First-principles data

We ran optB88-vdW on a (11-20)-oriented surface of C2NbZr (R-3m, rhombohedral) (slab thickness = 6.4 Å) and found that its density of states within about 0.2 eV of the Fermi level is 0.431 states/eV per atom.
When a (0 0 1)-oriented surface of bcc indium (slab thickness = 5.7 Å) is calculated with DFT-PBE, the density of states within about 0.2 eV of the Fermi level is 0.598 states/eV per atom.
When the (001) surface of CoTa2O6 (P42/mnm) (9.0 Å film) is calculated with DFT-HSE06, the ionization energy is 7.40 eV.
We ran DFT-PBEsol on the (010) surface of HfO2 (Pca21) (5.0 Å film) and found that its electron affinity is 3.66 eV. In the lab, HfO2 (phase not stated) shows an electron affinity of 2.7 eV.
We ran DFT-PBE on the Ga_Ta defect (site 2 of 2) in tantalum carbide (P6_3mc, hexagonal) (1 out of 16) and found that its lattice constant a is 3.441 Å, its lattice constant c is 10.95 Å, its mean distance from the doped site to its 4 nearest neighbours is 2.072 Å and its change in volume per atom is -0.345 %.
When a (11-20)-oriented surface of BrPTi2 (P-6m2, hexagonal) (slab thickness = 10.1 Å) is calculated with vdW-DF2, the theoretical band gap is 0.00 eV.
When the neutral V_Li defect (6-fold site) in lithium chromate (Cmcm, orthorhombic) (supercell of 28 atoms) is calculated with r²SCAN+rVV10, the largest spin moment on one atom is 0.153 μB.
When ordered WS0.75Se1.25 (Pm, monoclinic) is calculated with PBEsol0, the theoretical widest gap near the Fermi level is 1.992 eV and the theoretical gap between filled and empty levels is 1.992 eV.
When CdHg4Te6Zn (C2, monoclinic) is calculated with DFT-PBE (remark: doubtful), the lattice constant b is 4.865 Å.
When a (1 0 0)-oriented surface of orthorhombic calcium manganite (slab thickness = 10.7 Å) is calculated with DFT (LDA) (remark: not the ground state), the ionization energy is 5.83 eV.
We ran PBE+D3(BJ) on Bi2SeTe2 (R-3m, rhombohedral) and found that its lattice constant a is 4.298 Å, its lattice constant c is 29.74 Å, its density is 7.874 g/cm³, its mean distance to the nearest neighbour is 3.058 Å and its mean spacing of the layers is 9.915 Å. As measured, it has a = 4.298 Å (tetradymite type) and a density of 8.08 g/cm³ (kawazulite, calculated from X-ray cell).
When P substituting for C in ZrTaC2 (R-3m) (1 in 14) is calculated with DFT-PBEsol, the substitution energy is 1.04 eV.
We ran DFT-PBEsol on a (1 0 0)-oriented surface of zirconia (Pca2_1, orthorhombic) (slab thickness = 5.3 Å) and found that its theoretical band gap is 3.75 eV. In the lab, bulk ZrO2 (phase not stated) shows a band gap of 5.8 eV.
We ran DFT-HSE06 on an ultrathin sheet of GeSSe (P3m1, trigonal) (3 monolayers) (remark: doubtful: the step to a band edge, which was taken from another method's bands, may not hold here) and found that its ionization energy is 5.80 eV.
When AgCu2Sn2 (C2/m, monoclinic) is calculated with DFT-PBE, the density of states within about 0.2 eV of the Fermi level is 0.334 states/eV per atom.
When a (0 1 0)-oriented surface of ordered Zr0.5Ti0.5N (C2/m, monoclinic) (slab thickness = 9.3 Å) is calculated with PET-OMat-S (machine-learned potential), the surface energy is 2.28 J/m².
When aluminum arsenide is calculated with LAK, the volume is 23.5 Å³ per atom. When it is measured, the volume is 22.67 Å³/atom (diffraction).
When a (11-20)-oriented surface of aluminum nitride (slab thickness = 9.4 Å) is calculated with PBE+D3, the electron affinity is 2.74 eV. Measurements on AlN (wurtzite, P63mc) find an electron affinity of 1.9 eV (298 K).
We ran PET-OMAD-S (machine-learned potential) on the Sn_In defect (next to 4 Sb) in In3PSb2 (P3m1, trigonal) (1 out of 12) and found that its substitution energy is 0.22 eV.
When a (10-10)-oriented surface of N6NbTa5 (P-62m, hexagonal) (slab thickness = 13.5 Å) is calculated with DFT-PBEsol, the work function is 4.67 eV.
We ran DFT (LDA) on the neutral Ge_Si defect in ordered Mg2Si0.5Ge0.5 (P4/mmm, tetragonal) (supercell of 24 atoms) and found that its theoretical widest gap near the Fermi level is 0.272 eV and its theoretical gap between filled and empty levels is 0.272 eV.
When the (001) surface of rock-salt TiN (Fm-3m) (10.6 Å film) is calculated with DFT-PBEsol (remark: doubtful: it includes the strain energy of another functional's geometry), the surface energy is 1.54 J/m².
We ran r²SCAN+SOC on P substituting for Si (next to 1 Ge and 3 Si) in GeSi3 (P2/m) (1 in 24) (remark: doubtful: it includes the strain energy of another functional's geometry) and found that its substitution energy is 0.35 eV.
When a neutral Y interstitial in Y2PtZn (P4/mmm) (32-atom cell) is calculated with DFT-PBE, the density of states within about 0.4 eV of the Fermi level is 0.674 states/eV per atom.